Calculated properties

When NbTi2AlB (P4/mmm) is calculated with PET-MAD-S 1.6 (machine-learned potential), the elastic stiffness constant C44 is 60.43 GPa, the νH is 0.260, the longitudinal wave speed cL in a polycrystal is 7.335 km/s, the vt (polycrystal) is 4.175 km/s and the Debye temperature from elastic constants is 552.4 K.
We ran DFT-PBEsol on GeSi7 (P-43m) (-1.2% uniaxial strain along [111]) and found that its E(ε) − E(0) is 1.586 meV per atom and its uniaxial stress (+ tensile, − compressive) is -2.076 GPa.
We ran DFT-HSE06 on Pb₆S₃SeTe₂ (C2/m) (+1.8% shear deformation between [010] and [100]) and found that its average nearest-neighbor distance is 3.013 angstrom, its distance from tellurium to the closest atom in its first coordination shell is 3.175 angstrom and its longest center-to-vertex distance in the Te coordination polyhedron is 3.253 angstrom.
When M-yttrium tantalate (C2/c) is calculated with DFT (LDA), the computed direct gap Eg,dir is 4.205 eV. Experiment gives YTaO4 (C2/c) an optical gap of 5.0 eV (single crystal, absorption edge from Tauc plots of polarized transmittance).
When CsKBrI (R3m) (+2% axial strain along [0001] at fixed cross-section) is calculated with DFT-PBEsol, the static dielectric constant ε0 is 5.9.
We ran DFT-r2SCAN on Mg₃Zn₃S₂Se₄ (Cm) (under uniaxial strain of -1% in the [010] direction) and found that its volume is 23.2 Å³/atom.
When YRh₂NiB (P4/mmm) is calculated with WC, the electronic density of states near the Fermi level (within about 0.2 eV) is 0.065 states/eV per atom.
We ran DFT (LDA) on MgY₂ZrN₄ (I-42m) and found that its volume is 15.7 Å³/atom.
We ran DFT-HSE06 on CsRbGe₂F₆ (Pm) and found that its average nearest-neighbor distance at the 9-coordinate Rb site is 3.125 angstrom.
We ran GW (G0W0@HSE06) on pyrite-type magnesium peroxide (biaxial ε∥ = -3%, (001) plane) and found that its computed direct gap Eg,dir is 8.642 eV. Measurements on MgO2 (Pa-3) find an optical gap of 4.41 eV (nanostructure, UV-Vis absorption).
When chalcopyrite zinc silicon phosphide (I-42d) (pressure: 5 GPa) is calculated with DFT-r2SCAN, the relative volume change is -4.690 %.
When Al₆PAs₂Sb₃ (P3m1) (biaxial ε∥ = +1.5%, (0001) plane) is calculated with DFT-r2SCAN (remark: without LO-TO splitting), the top zone-centre optical mode is 423 cm^-1.